When scheelite lutetium orthovanadate is calculated with PET-OMAD-S+D3(BJ) (machine-learned potential), the volume is 11.0 Å³/atom. Experimentally, LuVO4 (I41/amd) has a volume of 12.80 Å³/atom (298 K, diffraction).
When Nb2VN3 (space group I4/mmm) is calculated with DFT-PBEsol, the volume is 9.9 Å³/atom.
We ran DFT-PBEsol on face-centered cubic rhodium (-1% axial strain in the [110] direction) and found that its volume is 13.4 Å³/atom. Measurements on unstrained Rh (Fm-3m) find a volume of 13.75 Å³/atom (diffraction).
When Ru4Co (space group Immm) is calculated with PET-OMat-S (machine-learned potential), the volume is 13.2 Å³/atom.
When C4O6 (space group P2_1/c) is calculated with r2SCAN+D3(BJ), the volume is 10.9 Å³/atom.
When MgZrCu4 (space group F-43m) is calculated with BLYP, the volume is 15.1 Å³/atom.
When Co2AgCu (space group Pmma) is calculated with EAM (force field), the volume is 13.1 Å³/atom.
We ran PET-OMat-S (machine-learned potential) on Gd2Pd6In (space group P-3m1) and found that its volume is 19.5 Å³/atom.
When CsVCl6 (space group C2/m) is calculated with SevenNet-0 (machine-learned potential), the volume is 32.4 Å³/atom.
We ran DFT-r2SCAN on CoAg4Al3 (space group R3m) (NM calculation) and found that its volume is 15.5 Å³/atom.
We ran DFT-PBEsol on Lu3PBi2 (space group P-3m1) ((0001)-plane biaxial strain: -1.5%) and found that its volume is 25.2 Å³/atom.
We ran DFT-r2SCAN on RbK2P (space group P4/mmm) (P4/mmm ordering, 33% unlike pairs) and found that its volume is 49.2 Å³/atom.
When Cs3FeO4 (space group I4/mmm) is calculated with DFT-PBEsol, the volume is 22.1 Å³/atom.
When Ru3PtGa4 (space group R-3m) is calculated with SevenNet-l3i5 (machine-learned potential), the volume is 14.2 Å³/atom.
We ran DFT-PBEsol on CdHg3S4 (space group R3m) and found that its volume is 25.3 Å³/atom.
When alpha-molybdenum diboride (space group P6/mmm) is calculated with WC, the volume is 8.7 Å³/atom. Measurements on it find a volume of 8.27 Å³/atom (diffraction).
When HgZn4S2Se3 (space group R3m) (-2.4% biaxial strain in the (10-10) plane) is calculated with DFT-HSE06, the volume is 22.4 Å³/atom.
We ran DFT-HSE06 on barium hexafluorostannate (BaSnF6) (space group Fm-3m) and found that its volume is 23.7 Å³/atom.
When HfPd4Sn3 (space group R-3m) is calculated with DFT-PBEsol, the volume is 18.1 Å³/atom.
When Hf3RhCo2Al3 (space group P-62m) is calculated with MACE-MPA-0 (machine-learned potential), the volume is 16.0 Å³/atom.
When Ir2VAl (space group Fm-3m) is calculated with DFT-r2SCAN, the volume is 14.0 Å³/atom.
When C28H16N2 (space group C2/c) (at 4.5 GPa) is calculated with DFT (LDA), the volume is 7.9 Å³/atom. As measured, C28H16N2 (C2/c) at ambient pressure has a volume of 10.38 Å³/atom (190 K, diffraction).
We ran DFT-PBEsol on GaAl3N2As2 (space group Cm) ((010)-plane biaxial strain: -1.5%) and found that its volume is 15.3 Å³/atom.
When TaPdTe4 (space group Cm) (+0.5% biaxial strain in the (100) plane) is calculated with r2SCAN+rVV10, the volume is 26.8 Å³/atom.